Simulation summary

NiMn5Fe6 (space group Immm, no. 71)
functional: MACE-MPA-0 (machine-learned potential)
V/N: 11 Å³ per atom

Cu3Co4Si (space group I4/mmm)
functional: PET-OMat-S (machine-learned potential)
V/N: 11 Å³ per atom

MoWSSe2Te (space group P3m1, no. 156), (0001) in-plane biaxial strain of -1%
functional: BEEF-vdW
V/N: 22 Å³ per atom

CuY3Se6 (space group P-1, no. 2), uniaxial strain ε = +3% along [001]
functional: HSE06
V/N: 26 Å³ per atom

PbIrEu (space group P4/nmm, no. 129), under 4 GPa
functional: r²SCAN
V/N: 24 Å³ per atom

Zn4Hg3Se3Te4 (space group R3m), +2% biaxial strain in the (0001) plane
functional: SevenNet-0 (machine-learned potential)
V/N: 30 Å³ per atom

C38H22 (space group P21/c, no. 14)
functional: HSE06+D3
V/N: 11 Å³ per atom
experiment: volume 10.64 Å³/atom (173 K, diffraction)

Ag3NiBa2Si2 (space group P3m1, no. 156), under 2 GPa
functional: HSE06
V/N: 23 Å³ per atom

Ti2ZnFeO6 (space group R3, no. 146)
functional: r²SCAN
V/N: 10 Å³ per atom

SnCdPb2Te4 (space group P4mm, no. 99), ordering with P4mm symmetry, 29% of pairs unlike
functional: PET-MAD-S 1.6 (machine-learned potential)
V/N: 33 Å³ per atom

Fr9Bi2Sb (space group Immm), -0.75% biaxial strain in the (010) plane
functional: PBEsol
V/N: 51 Å³ per atom

Ga4In3Sb4As3 (space group R3m, no. 160), (0001) in-plane biaxial strain of +3.6%
functional: SG4
V/N: 30 Å³ per atom

Cd3STe2 (space group Imm2, no. 44), (001) in-plane biaxial strain of -2%
functional: Stillinger-Weber (force field)
V/N: 30 Å³ per atom

Cd6S2Se3Te (space group Cm, no. 8), (001) in-plane biaxial strain of -0.8%
functional: PBEsol
V/N: 28 Å³ per atom

GdH3 (space group P63/mmc), -1% biaxial strain in the (0001) plane
functional: PBEsol
V/N: 9 Å³ per atom
experiment: unstrained GdH3 (P-3c1): volume 10.13 Å³/atom (diffraction)

Sn2S3Se (space group Pm)
functional: rev-vdW-DF2
remark: doubtful: it relaxed to a cell whose proportions differ from the given one's by over 8%
V/N: 24 Å³ per atom

Cu2BeGeSe4 (space group I-4, no. 82)
functional: PBEsol
V/N: 20 Å³ per atom

AlNiTi (space group P63/mmc, no. 194)
functional: PET-OMat-S (machine-learned potential)
V/N: 14 Å³ per atom

InCu2RhSc4 (space group R-3m, no. 166)
functional: r²SCAN
V/N: 18 Å³ per atom

N2S7 (space group P-1, no. 2)
functional: rev-vdW-DF2
V/N: 21 Å³ per atom

PbSrH2O2ClBr (space group P3m1, no. 156), uniaxial strain ε = +0.8% along [11-20]
functional: CHGNet 0.3.0 (machine-learned potential)
V/N: 20 Å³ per atom

TiRhAuSn (space group F-43m)
functional: LAK
V/N: 18 Å³ per atom

AlZnCo2Rh2Ti2 (space group Fmm2, no. 42)
functional: SevenNet-l3i5 (machine-learned potential)
V/N: 13 Å³ per atom

BiInRb2I6 (space group R3, no. 146)
functional: HSE06
V/N: 50 Å³ per atom